Computed values

At the HSE06 hybrid DFT level, intermetallic RuRh3Sn8 (space group #89) shows a calculated band-gap energy of 0.00 eV.
According to r²SCAN0+SOC, Ba4SeS2Te (space group #47) (+1.5% uniaxial strain along [001], other dimensions held) has a calculated band-gap energy of 3.36 eV.
According to SCAN+rVV10, Hf6Te3Se (space group #38) has a calculated band-gap energy of 0.00 eV.
According to DFT (PBEsol), EuAgSeF (space group #129) (+1% uniaxial strain along [110]) has a calculated band-gap energy of 0.00 eV. Experiment gives unstrained EuAgSeF (P4/nmm) a band gap of 2.11 eV (powder, diffuse reflectance spectroscopy).
According to r2SCAN meta-GGA, ZnHgO2 (zinc mercury oxide) (space group #15) has a calculated band-gap energy of 1.26 eV.
At the r²SCAN+rVV10 level, ZrWSeTe3 (space group #156) shows a calculated band-gap energy of 0.00 eV.
According to r²SCAN+rVV10, ZrSe2 (space group R-3m) has a calculated band-gap energy of 0.56 eV. In the lab, ZrSe2 (1T, P-3m1) shows a band gap of 1.2 eV.
According to HSE06 hybrid DFT, Hf2ZrS6 (hafnium zirconium sulfide) (space group #8) has a calculated band-gap energy of 1.70 eV.